According to band alignment in G0W0 (on r²SCAN's bands), the (010) surface of CsYMgSe3 (space group Cmcm) (remark: about 0.3 eV less on a face of like energy) has an ionisation energy of the most stable surface (G₀W₀) of 4.78 eV and an E_vac − E_CBM (G_0W_0) of 0.57 eV. According to r²SCAN+U+rVV10, Ni2GeMoRe2O14 (space group P-31c) has an atomic volume of 12.5 Å^3/atom. According to HSE06+D3, SbSiTe3 (space group R-3, No. 148) has a computed minimum direct band gap of 0.71 eV and a density of 5.94 g/cc. In experiments on it, the band gap is 0.6 eV (powder, optical absorption edge). At the derived from HSE06, and from the study of a defect (r²SCAN, against HSE06's band edges) level, interstitial H in LaB3O6 (space group C2/c) shows a ΔEf(H⁺) for EF at the donor level of hydrogen of 1.80 eV. According to G0W0 with spin-orbit coupling, SrHgTe2 (space group I4/mcm, No. 140) has a computed Eg of 1.26 eV. At the r2SCAN level, BiHf8Zr7O32 (space group Cm) shows a ΔEf of -3.56 eV/atom. At the r2SCAN level, Pt12Ge5(110) (space group I4/m, No. 87) shows a work function of 5.04 eV. At the r²SCAN+U level, brannerite-type magnesium metavanadate shows an atomic volume of 11.2 Å^3/atom. Experiment gives it a volume of 11.28 Å³/atom (diffraction). According to SCAN, Li2CdGeO4 (space group Pc, No. 7) has an atomic volume of 11.8 Å^3/atom. Experimentally, Li2CdGeO4 (Pmn21) has a volume of 11.65 Å³/atom (diffraction). At the r²SCAN+rVV10 level, In7Te8I5 (space group P1, No. 1) shows a ΔEf of -0.48 eV/atom. At the HSE06 level, CuZn2AlS4 (space group I-42m) shows a computed Eg of 3.09 eV. According to derived from HSE06, and from the study of self-trapping (r²SCAN, with the carrier's self-interaction removed), olivine-type calcium orthogermanate has a computed band gap minus the self-trapped hole level depth of 3.42 eV. At the HSE06 level, SrIn2S4 (strontium indium sulfide) (space group I422, No. 97) shows a computed Eg of 3.26 eV. According to r2SCAN, Cs2TaVN4(100) (space group F-43m, No. 216) has a surface energy γ of 1.53 J m-2. According to HSE06, MoO(PO4) (space group P4/n, No. 85) has a computed Eg of 2.92 eV. At the r2SCAN level, Na3AlO3(11-1) (space group C2/m, No. 12) shows a surface energy γ of 0.59 J m-2. At the r²SCAN+U level, Cs4Fe5Ge4Si3O24 (space group P-1, No. 2) shows a ΔEf of -2.13 eV/atom. According to HSE06+D3, TbH2Cl (space group R-3m, No. 166) has a ΔEf of -1.43 eV/atom. According to RPBE, the (001) surface of Pd7AuO12 (space group P2/m) (slab: large) has a RPBE Ead(OH) of 0.97 eV, a RPBE Ead(OOH) of 4.13 eV and a RPBE adsorption energy difference (OH minus OOH) of -3.16 eV. According to r²SCAN+rVV10, LiCoGa2 (space group Fm-3m, No. 225) has a bulk modulus B of 111 GPa. At the HSE06 level, ordered Cd0.5Zn0.5O (space group R-3m, No. 166) shows a total magnetic moment per atom of 0.00 Bohr magnetons per atom. At the r2SCAN level, WPtZn (space group F-43m, No. 216) shows a total magnetic moment per atom of 0.00 Bohr magnetons per atom. At the r2SCAN level, RbTi2O4 (space group C2/m, No. 12) shows a maximum atomic magnetic moment μ_max of 0.19 Bohr magnetons, a magnetization of 0.00 T and an energetic preference for ferromagnetism over the lowest-lying alternative ordering of -32.5 meV per magnetic atom. At the HSE06 level, Na2CoN (space group P-3m1, No. 164) shows a computed Eg of 2.24 eV.